Li2In2GeSe6 (space group Cc), on the r2SCAN+rVV10 structure by evGW0 → computed energy gap 2.87 eV; vs measured: band gap 2.3 eV
Bi2WO6 (space group Pca21) by PBE+U → average volume per atom 14.6 A^3/atom; vs measured: volume 13.55 Å³/atom (diffraction)
B2 cesium bromide by rev-vdW-DF2 → average volume per atom 39.0 A^3/atom
strontium gallate (SrGa2O4) (space group P21/c, monoclinic) by HSE06 → computed energy gap 4.92 eV; vs measured: SrGa2O4 (phase not stated): optical gap 4.7 eV (optical absorption)
cubic Laves phase Al2Sc by HSE06+D3 → formation energy -0.55 eV per atom; vs measured: formation enthalpy -141.6 kJ/mol, or -0.4892 eV/atom (reaction calorimetry)
scandium(III) chloride (ScCl3) (space group R-3, rhombohedral) by r²SCAN → unit-cell parameter a 6.412 angstrom, lattice constant c 18.324 angstrom; vs measured: a = 6.39, c = 17.82 Å (DO5)
BaCuHo2O5 (space group Pnma, orthorhombic) by PBE0 → unit-cell parameter a 12.095 angstrom, unit-cell edge length b 5.628 angstrom, lattice constant c 7.118 angstrom; vs measured: a = 12.182, b = 5.663, c = 7.134 Å (diffraction, on the paper's own axes)
B20 manganese monosilicide (space group P213, cubic) by OFR2 → average volume per atom 11.2 A^3/atom; vs measured: volume 11.84 Å³/atom (diffraction)
rutile magnesium fluoride by r2SCAN0 → formation energy -3.93 eV per atom; vs measured: formation enthalpy -263.5 kcal/mol (single crystal, 298 K)
B1 rubidium fluoride by PBEsol (remark: of the electrons alone, at long wavelengths) → refractive index 1.46, birefringence δ 0.000; vs measured: refractive index 1.397 (at 589 nm)
rock-salt strontium sulphide by optB86b-vdW → average volume per atom 27.0 A^3/atom; vs measured: volume 27.14 Å³/atom (diffraction)
chalcopyrite-type zinc tin phosphide by HSE06 → computed E_g^dir 1.69 eV; vs measured: band gap 1.45 eV (298 K)
indium(I) bromide (InBr) (space group Cmcm, orthorhombic) by r²SCAN → unit-cell parameter a 4.572 angstrom, unit-cell edge length b 12.427 angstrom, lattice constant c 4.578 angstrom; vs measured: a = 4.46, b = 12.39, c = 4.73 Å (diffraction, on the paper's own axes)
orthorhombic calcium bromide by optB88-vdW → unit-cell parameter a 6.515 angstrom, unit-cell edge length b 6.915 angstrom, lattice constant c 4.303 angstrom; vs measured: a = 6.584, b = 6.871, c = 4.342 Å (diffraction, on the paper's own axes)
CaZn2 (space group Imma, orthorhombic) by r2SCANh → shear modulus (isotropic average) 27.8 GPa, polycrystalline Young's modulus E 70.0 GPa, Poisson's ratio of a randomly oriented polycrystal 0.261, elastic stiffness c11 119 GPa, elastic stiffness c12 12.5 GPa, elastic stiffness c13 33.1 GPa
orthorhombic yttrium orthoferrite (space group Pnma, orthorhombic) by HSE06 → m_spin(Fe) 3.98 μB